First-principles data

## monoclinic Bi4SSe3Te2 (space group C2/m), ultrathin sheet, 2L
PBE+D4 results
calculated smallest direct gap: 0.461 eV

## tetragonal HfZrGe2O8 (space group I-4)
MACE-MPA-0+D3(BJ) (machine-learned potential) results
elastic constant C44: 77.63 GPa
Poisson's ratio (Hill average): 0.312

## Bi3SbSeTe5 (space group Cm), sheet, 2 layers
PBE+D3(BJ) results
remark: doubtful
ionization energy: 4.79 eV

## tetragonal Ti2Nb2C3N (space group I4/mmm)
PET-OMat-S (machine-learned potential) results
volume: 10.8 Å³ per atom

## rhombohedral HfZr3TiN5 (space group R3m), Mo_Hf center, 1 out of 4
DFT (LDA) results
density of states within about 0.4 eV of the Fermi level: 0.330 states/eV per atom

## monoclinic Y6TaNbO14 (space group C2/m)
MACE-MPA-0+D3(BJ) (machine-learned potential) results
shear modulus (Hill average): 89.07 GPa
Young's modulus (Hill average): 226.5 GPa
highest zone-centre vibration of the computed cell: 831.2 cm⁻¹
Poisson's ratio (Hill average): 0.271
longitudinal speed of sound in a polycrystal: 6.974 km/s
transverse speed of sound in a polycrystal: 3.908 km/s

## trigonal CSi2 (space group P3m1), (11-20) face, 4.8 Å thin film
DFT (LDA) results
remark: doubtful: it includes the strain energy of another functional's geometry
surface energy: 1.83 J/m²

## tetragonal AgCuSn (space group I4/mmm), (001) face, 12.6 Å thin film
DFT-r2SCAN results
mean distance to the nearest neighbour: 2.703 Å
distance between the film's outermost nuclei: 9.980 Å
shortest distance between two atoms: 2.672 Å

## tetragonal Fe4CoPt5 (space group P4/mmm)
DFT-PBEsol results
lattice constant a: 2.676 Å
lattice constant c: 18.62 Å
density: 15.66 g/cm³
mean distance to the nearest neighbour: 2.650 Å
shortest distance between two atoms: 2.631 Å

## rhombohedral CrBr3
LDA+U results
largest spin moment on one atom: 3.070 μB
experimental value: ordered moment 2.74 μB (rhombohedral layered, for Cr, 6 K, neutron powder diffraction)

## monoclinic HfZrSe4 (space group C2/m), ultrathin sheet, 2L
PBE+D3(BJ) results
hole mass (harmonic mean over directions): 0.176 m_e

## cubic AlVRe2 (space group F-43m)
WC results
density of states within about 0.4 eV of the Fermi level: 0.899 states/eV per atom